DFT results

According to GGA-PBEsol, trigonal GeSiCSn (P3m1) (+2.4% isotropic strain within the (0001) plane) (remark: doubtful: it includes the strain energy of another functional's geometry) has a strain energy per atom of 28.62 meV atom⁻¹.

According to revPBE, tetragonal Li4AsH (I4_1/a) has a cell volume per atom of 15.8 Å3/atom.

At the PBE0@PBE level, CuAu-ordered Al0.5Ga0.5As shows a calculated bandgap of 2.43 eV.

According to PET-OMAD-S (machine-learned potential), orthorhombic TiMoAl4 (Amm2) (remark: without LO-TO splitting) has a highest-frequency Γ mode without LO–TO splitting of 367 cm-1.

At the SevenNet-l3i5 (machine-learned potential) level, tetragonal Re3Mn3In2C2 (P4mm) (remark: not the ground state) shows a cell volume per atom of 13.6 Å3/atom.

According to GGA-PBEsol, orthorhombic ordered Ge0.5Si0.5O2 (Cmmm) (-0.75% strain applied along the [100] axis) has a static relative permittivity of 12.1.

According to GGA-PBEsol, ScIn3N4 (Pm-3m) (-1.5% biaxial strain in the (001) plane) (remark: without LO-TO splitting) has a highest-frequency Γ mode without LO–TO splitting of 525 cm-1.

According to GGA-PBE, orthorhombic ordered Hf0.5Ti0.5N (Pmmn) has a cell volume per atom of 10.8 Å3/atom.

At the GGA-PBEsol level, cubic rubidium hafnium chloride (Fm-3m) (lattice fixed to that of Cs2HfCl6) shows a Hill shear modulus of 6.31 GPa, a Hill Young's modulus EH of 15.77 GPa, an elastic tensor component C11 of 17.14 GPa, an elastic tensor component C12 of 7.14 GPa and an elastic tensor component C44 of 7.38 GPa.

According to LDA, hexagonal AgCu2Sn (P-6m2) (+1.6% isotropic strain within the (0001) plane) has a cell volume per atom of 17.2 Å3/atom.

At the GW (G0W0 from PBE) level, wurtzite SnC (P63mc) (-0.75% biaxial strain in the (0001) plane) shows a calculated direct gap Eg,dir of 1.276 eV.

According to GGA-PBEsol, MnZnAl4Te8 (C2) (+1% biaxial strain in the (001) plane) has a maximum local spin moment of 4.103 Bohr magnetons, a strain energy per atom of 0.963 meV atom⁻¹ and an average in-plane normal stress (+ tensile, − compressive) of 0.505 GPa.

According to rev-vdW-DF2, rhombohedral K2TaNbO6 (R3m) (-2.25% equibiaxial strain in (0001), other strain components zero) (remark: doubtful) has a directionally averaged hole effective mass (harmonic mean) of 1.477 mₑ.

According to GGA-PBE, orthorhombic CuGaAsCl (I2_12_12_1) (remark: doubtful) has a length of lattice vector b of 5.955 angstrom.

At the r²SCAN level, tetragonal HfSnO4 (P-42_1m) shows a cell volume per atom of 12.4 Å3/atom.

According to GGA-PBE, trigonal PbSiGe2 (P3m1) has a D(EF) of 0.227 states/eV per atom and a ⟨vF⟩ of 4.157 10⁵ m/s.

At the PBEsol+D3(BJ) level, zinc-blende ZnTe shows a cell volume per atom of 26.8 Å3/atom. When it is measured, the volume is 28.08 Å³/atom (diffraction).

At the GGA-PBE level, orthorhombic ordered PbGe0.5Sn0.5 (Pmm2) shows a density of states within about 0.2 eV of the Fermi energy of 0.281 states/eV per atom.

At the rSCAN level, LiF (Fm-3m) (at 10 GPa) shows a cell volume per atom of 7.0 Å3/atom. In the lab, LiF (Fm-3m) at ambient pressure shows a volume of 8.17 Å³/atom (diffraction).

At the HSE06 level, a sheet of CdI2 shows a calculated bandgap of 3.52 eV.

According to PBE0, orthorhombic GeSc2Se2Te2 (Imm2) (+1% strain applied along the [010] axis) has a calculated direct gap Eg,dir of 1.638 eV.

According to GGA-PBE, a sheet of TaTe2 (+1.5% biaxial strain in its plane) has a calculated bandgap of 0.00 eV.

At the SevenNet-0 (machine-learned potential) level, In3GaP4 (P3m1) (+2% uniaxial strain along [1-100]) shows a cell volume per atom of 25.2 Å3/atom.

At the GGA-PBE level, Sr2NbTiO6 (P4/mmm) shows a length of lattice vector a of 4.003 angstrom, a lattice constant c of 8.011 angstrom, a ρ of 5.330 g/cc, an average nearest-neighbor distance ⟨dNN⟩ of 2.146 angstrom, a d_min(Ti–first shell) of 1.991 angstrom and a longest Ti bond length in the first coordination shell of 2.002 angstrom.